GGA-PBEsol run on BaSi (Cmcm) finished: average volume per atom = 30.0 Å3/atom [measured: volume = 30.97 Å³/atom (diffraction)]
rSCAN run on TaSiC₂ (P4̄m2) (remark: doubtful: it includes the strain energy of another functional's geometry) finished: E_f = 0.12 eV/atom
r²SCAN run on TiNbSiGe (Cmm2) finished: average volume per atom = 15.8 Å3/atom
GGA-PBEsol run on rhombohedral Al4C3 (R-3m), at 15 GPa (remark: without LO-TO splitting) finished: ω_max(Γ) = 938 cm⁻¹ [measured: Al4C3 (R-3m) at ambient pressure: highest zone-centre phonon = 864.4 cm⁻¹ (powder, Raman)]
GGA-PBE run on HfZr₂C₃ (I4/mmm), constrained to the HfTa₂C₃ lattice finished: D(E) averaged from about 0.2 eV below to about 0.2 eV above EF = 0.128 states/eV per atom
optB86b-vdW run on 2H-SnS2 (P-3m1), -2% biaxial strain in the (0001) plane finished: calculated minimum vertical band gap = 1.779 eV [measured: unstrained SnS2 (CdI2 type (C6), P-3m1): smallest direct gap = 2.88 eV (direct transition, optical absorption)]
GGA-PBEsol run on YAlN₂ (P3m1) finished: wavenumber of the lowest-lying optical phonon at the Brillouin zone centre (negative if imaginary) = 170.0 cm⁻¹, mean clamped-ion dielectric constant = 6.252, n_avg (long-wavelength limit, mean over directions) = 2.501, birefringence n∥ − n⊥ relative to the optic axis = -0.136
DFT-LDA run on tantalum monophosphide (P6̄m2), constrained to the MoP lattice finished: in-plane ρλ product = 45.50 10⁻¹⁶ Ω m², product of resistivity and electron mean free path along the c direction = 28.58 10⁻¹⁶ Ω m²